Simulation summary

Crystal	Symmetry	System	experimental value	Theory	Remark	Atomic volume [Å³ per atom]
NS2O	P-1	-	-	r²SCAN+D3(BJ)	-	18.4
NbWRu6Si4	I4/mmm	-1% uniaxial strain along [001]	-	r²SCAN	-	13.2
Mg4Hg2Te3S3	P1	-	-	HSE	-	28.6
InB3As2Sb2	#115	-	-	r²SCAN	-	19.2
magnesium mercury telluride MgHgTe2	#156	at 1 gigapascals	-	r²SCAN	-	33.8
hexagonal-diamond Ge	-	under uniaxial strain of -2% in the [1-100] direction	unstrained Ge (Fd-3m): volume 22.63 Å³/atom (298 K, diffraction)	Tersoff (force field)	-	22.3
MnRh	Pmma	-	MnRh (Pm-3m): volume 14.10 Å³/atom (diffraction)	HSE	not the ground state; doubtful	11.9
D019 WCo3	P63/mmc	-1% uniaxial strain along [0001]	unstrained WCo3 (P63/mmc): volume 11.69 Å³/atom (diffraction)	r²SCAN	-	11.3
Ta2W2Ir intermetallic	#139	-	-	r²SCAN	-	16.4
CaZnOS	P63mc	-0.75% uniaxial strain along [11-20]	-	r²SCAN+D3(BJ)	-	16.9
Sn3SiGe4	#8	at 0.5 gigapascals	-	PET-OMAD-S (machine-learned potential)	-	26.4
CaIn3Zn intermetallic	#107	-	-	GGA-PBEsol	-	24.2
A15 V3Ga	-	(001)-plane biaxial strain: +3%	-	PET-MAD-S 1.6 (machine-learned potential)	-	13.9
YAl2	P6/mmm	-	-	r²SCAN-L	-	20.6
Hf2VIn intermetallic	#123	-	-	GGA-PBEsol	-	19.2
Sn3Pb3S2Se4	#5	-	-	GGA-PBEsol	-	26.4
beryllium telluride BeTe	#216	under uniaxial strain of +0.5% in the [001] direction	-	GFN1-xTB (tight binding)	-	21.5
indium gallium aluminum antimonide InGa2AlSb4	#160	-	-	GGA-PBEsol	-	30.2
Au2Ag8InSn	Cm	-	-	GGA-PBEsol	-	17.6
Ga6PSb5	#25	-	-	GGA-PBEsol	-	27.0
WRh intermetallic	#51	-	-	HSE	-	14.4
Ti3C2N	#164	-	-	MACE-MPA-0 (machine-learned potential)	-	10.0
lead mercury zinc telluride PbHg2ZnTe4	#156	-	-	r²SCAN	-	36.2
magnesium cadmium mercury sulfide MgCd2HgS4	#6	-	-	SevenNet-0 (machine-learned potential)	-	25.7